Computed values

formula	symmetry	system	method	remark	result	measured
Li3N	P6/mmm, #191	biaxially strained by +1% in the (0001) plane	DFT (PBEsol)	doubtful	low-frequency dielectric constant 11.3	unstrained Li3N (P6/mmm): static permittivity = 10.5 (in the basal plane, infrared reflectivity)
TaV5CN5	P3m1, #156	-	PET-OMAD-S (machine-learned potential)	-	E_f -1.08 eV per atom	-
LiBiTeO6	Imma, #74	biaxially strained by +0.5% in the (001) plane	DFT (PBEsol)	-	theoretical bandgap 0.29 eV	-
Fe2SSe	P4mm, #99	-	DFT-LDA	-	mean atomic volume 16.3 Å^3/atom	-
HfSe2	-	atomically thin sheet, +1% in-plane biaxial strain	DFT (PBEsol)	-	strain energy 2.558 meV atom⁻¹; average in-plane stress (tensile positive) 1.065 N/m	-
Nb	Im-3m, #229	-	PET-OMAD-S (machine-learned potential)	-	isotropic aggregate VP 4.486 km s⁻¹; polycrystalline transverse sound velocity 1.589 km s⁻¹; elastic Debye temperature θD 206.8 K	longitudinal speed of sound = 5068 m/s (293 K), transverse speed of sound = 2.1 km/s (polycrystal, 293 K), Debye temperature = 275 K (bcc, calorimetric, approximate)
BN	P-6m2	-1.6% biaxial strain in the (0001) plane	GW (G0W0@PBE)	-	theoretical bandgap 6.08 eV	unstrained BN (P-6m2): optical gap = 6.04 eV (deep-UV cryogenic micro-photoluminescence of the exciton)
Ru2PtAg	P3m1, #156	biaxially strained by -1.5% in the (0001) plane	r2SCAN meta-GGA	doubtful	strain energy 11.63 meV atom⁻¹	-
Y6ScInN8	R-3m, #166	biaxially strained by -2% in the (10-10) plane	PET-OMat-S (machine-learned potential)	-	mean atomic volume 13.7 Å^3/atom	-
SrCuNiAs2	I-4m2, #119	-	r2SCAN meta-GGA	-	E_f -0.66 eV per atom	-
TiGeO4	Pnc2, #30	-	LAK	-	me* 1.47 mₑ	-
V2W3	C2/m	+1.2% uniaxial strain along [001]	DFT (PBEsol)	-	theoretical bandgap 0.00 eV	-
FePI	Pmn2_1, #31	-1% uniaxial deformation along [010]	GW (G0W0@PBE)	-	theoretical smallest direct gap 0.876 eV	-
Hf2ZrTiO8	I-42m, #121	biaxially strained by +3% in the (001) plane	PW91	-	theoretical smallest direct gap 3.227 eV	-
CaPbZr2S6	Pmm2, #25	-	DFT (PBEsol)	doubtful	me* 0.34 mₑ	-
SrAl2SnO6	R32, #155	-	rev-vdW-DF2+U	doubtful	hole eff. mass (directional harmonic avg.) 2.333 mₑ	-
HfCu5	F-43m, #216	external pressure of 10 GPa	DFT (PBEsol)	-	electronic DOS in a window of about ±0.2 eV centered on the Fermi energy 0.543 states/eV per atom	-
TiHfGe2	P-6m2, #187	-	DFT (PBEsol)	-	E_f -0.46 eV per atom	-
GaAlO3	Cm, #8	biaxially strained by +0.75% in the (001) plane	PBE0@PBE	-	theoretical smallest direct gap 5.758 eV	GaAlO3 (alloy, R-3c): band gap = 6.45 eV (film, XPS energy-loss onset)
Nb2Mo2SSe7	P3m1, #156	-1.6% uniaxial deformation along [1-100]	PBE+D3(BJ)	-	mean ε_trans 0.333 %	-
GaAlNAs	P3m1, #156	at the lattice parameters of GaAlNP	LAK	-	electronic DOS in a window of about ±0.2 eV centered on the Fermi energy 0.062 states/eV per atom	-
GeSi2C2Sn	Cm	-2% uniaxial strain along [001]	DFT (PBEsol)	-	d_max from Si to its first coordination shell 2.001 Å; mean ε_trans 0.758 %	-
MgGeSn2O6	R3	-	PBE+U	-	me* 0.80 mₑ	-
Zn3S2Te	P3m1, #156	-	DFT-LDA	-	bulk elastic modulus 71 GPa	-
HfZrGe2O8	I-4	-	PET-MAD-S 1.6 (machine-learned potential)	-	mean atomic volume 10.4 Å^3/atom	-
Ga2BAs3	P3m1, #156	-	DFT (PBE)	-	mean atomic volume 20.4 Å^3/atom	-
LaFeS3	Pm-3m	-	DFT (PBEsol)	-	net magnetic moment μ 0.51 μB per atom	-
GeTaCSn	P3m1	at 6 GPa	revPBE	-	electronic DOS in a window of about ±0.4 eV centered on the Fermi energy 0.456 states/eV per atom	-
PtCo6CuAl8	Pmmm, #47	-	SevenNet-l3i5 (machine-learned potential)	-	lowest zone-center optical phonon frequency (negative if imaginary) 59.17 cm⁻¹	-
Ta2O5	Cmmm	started as P2/m	DFT (PBEsol)	-	theoretical bandgap 2.10 eV	Ta2O5 (phase not stated): band gap = 4.0 eV (n-type)
MnCoB8	P2/m, #10	biaxially strained by +3% in the (001) plane	DFT (PBE)	-	mean atomic volume 7.6 Å^3/atom	-
ScCu2GaO4	P-3m1, #164	-	PBE+U	-	me* 0.42 mₑ	-